DFT results

Formula	Symmetry	System	Theory	Result	observed
rhombohedral In7GeO12	R-3	-	r2SCAN	calculated VBM–CBM gap 0.0 eV	-
zircon-type ZrSiO4	-	temperature: 300	Boltzmann equation in r2SCAN	orientation-averaged phonon thermal conductivity at 300 K from r²SCAN Boltzmann transport calculations 21.52 W m⁻¹ K⁻¹; lattice thermal conductivity along the least conductive direction at 300 K (r2SCAN) 20.2 W m⁻¹ K⁻¹; anisotropy factor κ_lat(max)/κ_lat(min) at T = 300 K from the BTE with the r2SCAN meta-GGA 1.20; average phonon broadening relative to mode frequency at 300 K from the BTE with the r2SCAN functional 0.89 %; ratio of coherence conductivity κc to total lattice thermal conductivity κL at 300 K (BTE with the r2SCAN functional) 1.68 %	thermal conductivity = 0.05 W/(cm K) (zircon, ceramic)
NaAuO2	C2/m	-	r2SCAN	calculated density 7.87 g/cm³; energy above the convex hull of competing phases 9 meV per atom; atomisation energy per atom 3.42 eV per atom	-
LiBa3Nb2O5(BO3)2F	Amm2	-	PBEsol	volume per atom 13 A^3/atom	-
CaAg11Al	C2/m	-	r2SCAN	ΔHf -0.1 eV per atom	-
trigonal Sc5Cu9Se12	P31m	temperature: 300, bands: hse06, carriers: electrons, doping: 19	strained cells' levels (r2SCAN, without spin-orbit coupling)	electron DP constant 1.0 eV	-
rhombohedral TaCuO3	R-3c	-	r2SCANh	calculated smallest direct gap 1.76 eV; calculated density 8.87 g/cm³	band gap = 2.23 eV (powder, diffuse reflectance)
trigonal MoTa2TiSr2O12	P3	-	HSE06	ΔHf -2.9 eV per atom	-
trigonal TiZr5N6	P-3m1	compare: mixture	RPBE	V0 (RPBE) 11.90 A^3/atom; formation energy computed using the RPBE functional -1.520 eV per atom	-
orthorhombic AlLiSiS4	C222_1	-	r2SCAN+rVV10	volume per atom 21 A^3/atom	-
hexagonal Sc2AsSe	P6_3/mmc	-	r2SCAN	magnetic moment per atom 0.0 μB/atom	-
CaSiTeO6	P312	-	r2SCAN	shear modulus G 71 GPa; Young's modulus of elasticity 180 GPa	-